Crystal	Symmetry	Case	Theory	Remark	Result	experiment
hexagonal titania	P6₃/mmc, no. 194	at 8 gigapascals	GFN1-xTB (tight binding)	-	volume 19.3 Å3/atom	TiO2 (P42/mnm) at ambient pressure: volume = 10.41 Å³/atom (diffraction)
orthorhombic Ag₃RbF₆	Cmmm, no. 65	-	PBEsol	-	E_form -1.40 eV per atom	-
Np2Rh2Zn	P4/mbm	-	PBEsol	-	compression modulus 130 GPa	-
wolframite InTaO4	P2/c	+1% biaxial strain in the (010) plane	CHGNet 0.3.0+D3(BJ) (machine-learned potential)	-	volume 12.4 Å3/atom	unstrained InTaO4 (P2/c): volume = 11.98 Å³/atom (diffraction)
Mg5Cu3	Cmmm	-	MACE-MPA-0 (machine-learned potential)	without LO-TO splitting	ω_max(Γ) 337 cm-1	-
rhombohedral NiPdF₆	R-3, no. 148	moments aligned in the same direction	HSE06	-	calculated electronic band gap 2.79 eV	-
SnHg3S4	P-43m	+2% biaxial strain in the (001) plane	HSE06	-	calculated minimum direct band gap 1.623 eV; strain energy 2.471 meV atom⁻¹; mean in-plane stress σ_∥ (positive = tensile) 0.709 GPa	-
Cs2MoI3Br3	P-3m1	-	rev-vdW-DF2	-	net magnetic moment μ 0.22 μB/atom	-